Simulation summary

HSE06 run on WTeO, atomically thin sheet finished: computed direct band gap = 1.267 eV
r2SCAN run on TiIr3O8 (#10), uniaxial strain ∥ [001]: +1% finished: density of states N(E) averaged over approximately E_F ± 0.4 eV = 0.393 states/eV per atom
r2SCAN run on PbNi3Sn4O12 (#204) finished: largest atomic spin magnetic moment = 1.680 μ_B
rev-vdW-DF2 run on TaNb2WRu2 (#99) (remark: doubtful: it includes the strain energy of another functional's geometry) finished: heat of formation = -0.20 eV per atom
optB86b-vdW run on L10 PtCo (#123) (remark: not the ground state) finished: net magnetic moment μ = 0.00 μB/atom [experiment: net moment 1.2 μB/atom]
MACE-MPA-0 (machine-learned potential) run on WRuIrCo (#47), +1.5% axial strain along [100] at fixed cross-section finished: strain energy = 4.334 meV atom⁻¹, axial stress under uniaxial loading (tensile positive) = 6.923 GPa
PBEsol run on Pb2HfTiO6 (I4mm), at 5 GPa (remark: doubtful) finished: conduction-band effective mass = 0.80 m0
PBEsol run on WO3 (Pm-3m), -3% uniaxial strain along [110] finished: mean atomic volume = 13.5 Å³/atom [experiment: unstrained WO3 (P21/c): volume 13.24 Å³/atom (diffraction)]
optB86b-vdW run on CoPdBr4, atomically thin sheet, in the CoNiBr4 lattice finished: work function = 5.46 eV
PBEsol run on ScSi2NbO8 (#119) finished: mean atomic volume = 10.4 Å³/atom
PET-OMat-S (machine-learned potential) run on Y6AlC2Pb (#123) finished: mean atomic volume = 23.5 Å³/atom
PET-MAD-S 1.6 (machine-learned potential) run on L21 LuCu2In finished: lowest zone-center optical phonon frequency (negative if imaginary) = 120.5 1/cm
PBEsol run on Hf2ZrTaO8 (#38), -4.5% axial strain along [010] at fixed cross-section (remark: doubtful) finished: strain energy = 26.92 meV atom⁻¹
LDA run on CdCo2O4 (#59) (remark: doubtful: it includes the strain energy of another functional's geometry) finished: heat of formation = -1.27 eV per atom
PBEsol run on Ba3HfSn2O9 (#123) finished: heat of formation = -2.74 eV per atom
GW (G₀W₀@PBE) run on BN (#42), (010) biaxial strain, ε = +3% finished: computed direct band gap = 5.899 eV [experiment: BN (hexagonal (layered), P63/mmc): smallest direct gap 6.42 eV (film, 300 K, photocurrent excitation spectroscopy)]
PET-MAD-S 1.6 (machine-learned potential) run on ScInYGaN4 (#10), uniaxial strain ∥ [100]: -0.8% finished: strain energy = 0.694 meV atom⁻¹, axial stress under uniaxial loading (tensile positive) = -2.271 GPa
r2SCAN run on tetragonal BaTiO3 (#99) finished: heat of formation = -3.45 eV per atom [experiment: formation enthalpy -1660 kJ/mol (298 K, Barin's thermochemical tables)]
LDA run on TiSnS3Te (#156), (0001) biaxial strain, ε = -0.5% (remark: doubtful) finished: density of states N(E) averaged over approximately E_F ± 0.2 eV = 0.213 states/eV per atom
PBE run on ordered Ta0.25Nb0.75Co2 (#160), (0001) biaxial strain, ε = -2% finished: a-axis lattice constant = 4.657 angstrom, unit cell dimension c = 23.61 angstrom, ρ_calc = 10.46 g/cm3, mean nearest-neighbor separation = 2.469 angstrom, distance from tantalum to the closest atom in its first coordination shell = 2.735 angstrom, longest Ta–X distance (X = first-shell neighbor) = 2.922 angstrom
PET-OMat-S (machine-learned potential) run on PdNiSi2 (Pmn21), +2% uniaxial strain along [001] finished: mean atomic volume = 13.7 Å³/atom
r2SCAN run on Y3Al4N7 (#12) finished: average distance from the Al site to its 6 nearest neighbors = 2.149 angstrom
PBEsol run on ScZnInO4 (#160) finished: lowest zone-center optical phonon frequency (negative if imaginary) = 79.28 1/cm, orientationally averaged electronic relative permittivity ε_r,∞ = 4.652, isotropically averaged refractive index n(λ → ∞) = 2.157
PBEsol run on HfZrTiGeO8 (#82), +1.5% axial strain along [001] at fixed cross-section finished: mean nearest-neighbor separation = 1.876 angstrom, distance from titanium to the closest atom in its first coordination shell = 1.859 angstrom, longest Ti–X distance (X = first-shell neighbor) = 1.859 angstrom